- Ba4AsTe2I (I4/mmm, No. 139): PET-MAD-S 1.6 (machine-learned potential) (remark: without LO-TO splitting) top zone-centre optical mode 156 cm^-1
- Cs2SI2Br4 (I4/mmm, No. 139): GGA-PBEsol (remark: without LO-TO splitting) top zone-centre optical mode 290 cm^-1
- BaBi2Sc2S7 (R32): SevenNet-l3i5 (machine-learned potential) (remark: without LO-TO splitting) top zone-centre optical mode 403 cm^-1
- SrAgSn (P-62m, No. 189): GGA-PBEsol (remark: without LO-TO splitting) top zone-centre optical mode 148 cm^-1
- ordered Sn0.125Si0.875 (I-42m, No. 121): GGA-PBEsol (remark: without LO-TO splitting) top zone-centre optical mode 500 cm^-1
- CS2 (Pnma), at 0.5 GPa: MACE-MPA-0+D3(BJ) (machine-learned potential) (remark: doubtful: it relaxed to a cell whose proportions differ from the given one's by over 8%; without LO-TO splitting) top zone-centre optical mode 1536 cm^-1; vs expt.: CS2 (Cmce) at ambient pressure: highest zone-centre phonon 1530 cm⁻¹ (ATR infrared)
- PdFe6 (C2/m, No. 12): EAM (force field) (remark: without LO-TO splitting) top zone-centre optical mode 300 cm^-1
- NbRuN (P4/nmm, No. 129): GGA-PBEsol (remark: without LO-TO splitting) top zone-centre optical mode 581 cm^-1
- CoAlSn (Pnma, No. 62): PET-OMat-S (machine-learned potential) (remark: without LO-TO splitting) top zone-centre optical mode 328 cm^-1
- Fe2Pt3Pd2 (C2/m, No. 12): EAM (force field) (remark: without LO-TO splitting) top zone-centre optical mode 232 cm^-1
- SrRhIrGe2 (I-4m2, No. 119): PET-MAD-S 1.6 (machine-learned potential) (remark: without LO-TO splitting) top zone-centre optical mode 255 cm^-1
- C7H9N (C2/c), at 1.5 GPa: PET-MAD-S 1.6+D3(BJ) (machine-learned potential) (remark: without LO-TO splitting) top zone-centre optical mode 3157 cm^-1
- K2PuCl6 (C2/m, No. 12): PET-OMat-S (machine-learned potential) (remark: without LO-TO splitting) top zone-centre optical mode 281 cm^-1
- AgMnPO5 (P-1): MACE-MPA-0 (machine-learned potential) (remark: without LO-TO splitting) top zone-centre optical mode 904 cm^-1
- AuIn3As2S2 (P-4m2, No. 115): PET-MAD-S 1.6 (machine-learned potential) (remark: without LO-TO splitting) top zone-centre optical mode 285 cm^-1
- Ba2CN2H2 (P-3m1, No. 164): rev-vdW-DF2 (remark: without LO-TO splitting) top zone-centre optical mode 2039 cm^-1